| Crystal | Symmetry | System | Method | Remark | Result | experiment |
|---|---|---|---|---|---|---|
| Bi₃Te₂Se | P3̄m1, trigonal | - | PBE+D3(BJ) | - | Hill shear modulus 23.55 GPa; aggregate Young's modulus Y (VRH) 59.17 GPa; C11 78.99 GPa; C12 22.29 GPa; C13 29.23 GPa; C33 50.16 GPa | - |
| CrHfCN | P4/mmm, tetragonal | - | MACE-MPA-0 (machine-learned potential) | - | volume per atom 10.4 Å³ per atom | - |
| ordered W₀.₂₅Mo₀.₇₅S₁.₂₅Se₀.₇₅ | Pm, monoclinic | - | PBE+D3(BJ) | without LO-TO splitting | maximum zone-center phonon frequency (no LO-TO splitting) 448 cm^-1 | - |
| Zr₂PtNiSn₂ | R3m, rhombohedral | - | MACE-MPA-0 (machine-learned potential) | - | heat of formation -0.84 eV per atom | - |
| InCl₃ | - | 2D sheet | BLYP | - | valence band maximum below the vacuum level 7.73 eV | - |
| Al₂Ni | Immm, orthorhombic | - | DFT (PBE) | - | average DOS within approximately ±0.2 eV of the Fermi level 0.267 states/eV per atom; Fermi velocity averaged over the Fermi surface 7.723 10⁵ m/s; free-carrier plasma energy averaged over all directions 5.902 eV; orientation-averaged ρλ product 12.61 10⁻¹⁶ Ω m² | - |
| NaLiClI | R3m | at 2 GPa | B3LYP | - | theoretical smallest direct gap 4.805 eV | - |
| ordered Ge₀.₁Si₀.₉ | R3m, rhombohedral | - | SevenNet-0 (machine-learned potential) | - | heat of formation 0.00 eV per atom | - |
| SiO₂ | Fd3̄m, cubic | - | LAK | - | volume per atom 16.8 Å³ per atom | volume = 15.04 Å³/atom (diffraction) |
| ZrPdNi₂Si₄ | Pm, monoclinic | +3% (001) biaxial strain | PET-OMat-S (machine-learned potential) | - | E_strain 11.09 meV atom⁻¹; average in-plane stress (σxx + σyy)/2 (tensile > 0) 3.667 GPa | - |
| Tl₂LiFeF₆ | P3̄m1, trigonal | - | AM05 | - | volume per atom 15.7 Å³ per atom | - |
| ordered RuSn₀.₂₅Si₀.₇₅ | R3, rhombohedral | - | MACE-MPA-0 (machine-learned potential) | - | volume per atom 14.4 Å³ per atom | - |
| InF3 | R-3c | - | PET-OMat-S+D3(BJ) (machine-learned potential) | - | K0 24 GPa | - |
| CoPt3Cu3 | Imm2 | +0.75% biaxial strain in the (001) plane | SevenNet-l3i5 (machine-learned potential) | - | E_strain 0.972 meV atom⁻¹; average in-plane stress (σxx + σyy)/2 (tensile > 0) 1.581 GPa | - |
| ordered Mg₀.₂₅Cd₀.₇₅S₀.₅Se₀.₅ | Amm2, orthorhombic | - | revPBE+D3(BJ) | - | directionally averaged hole effective mass (harmonic mean) 0.321 m_e | - |
| W2Mo | Fmmm | - | DFT (PBEsol) | - | min. optical phonon freq. at Γ (imag. as negative) 121.5 cm^-1 | - |
| WMoS4 | Pm | +2.25% biaxial strain in the (001) plane, other dimensions held | PBE+D3(BJ) | - | static k value 12.7 | - |
| ordered Ga₀.₂₅Sc₀.₅In₀.₂₅N | P4/mmm, tetragonal | - | DFT (PBEsol) | - | volume per atom 11.3 Å³ per atom | - |
| gamma-TiCu | - | - | DFT (PBEsol) | - | average DOS within approximately ±0.2 eV of the Fermi level 0.618 states/eV per atom; Fermi velocity averaged over the Fermi surface 3.678 10⁵ m/s | - |
| zinc-blende AlP | F4̄3m, cubic | -2.4% (110) biaxial strain | GW (G0W0@PBE) | - | theoretical E_gap 1.99 eV | unstrained AlP (F-43m): band gap = 2.49 eV (300 K, indirect) |
| Gd₉Nb₄As | P6₃/mmc, hexagonal | - | PBE+U | - | volume per atom 27.8 Å³ per atom | - |
| LuGaAl2O6 | R3 | +1.2% biaxial strain in the (10-10) plane | HSE06@PBE | - | theoretical smallest direct gap 5.515 eV | - |
| In6AlSb5As2 | R3m | - | revPBE | - | theoretical E_gap 0.00 eV | - |
| NaAlMo2O8 | P2 | - | DFT (PBE) | - | mean distance d_avg of the 6 nearest atoms from the Na site 2.268 Å | - |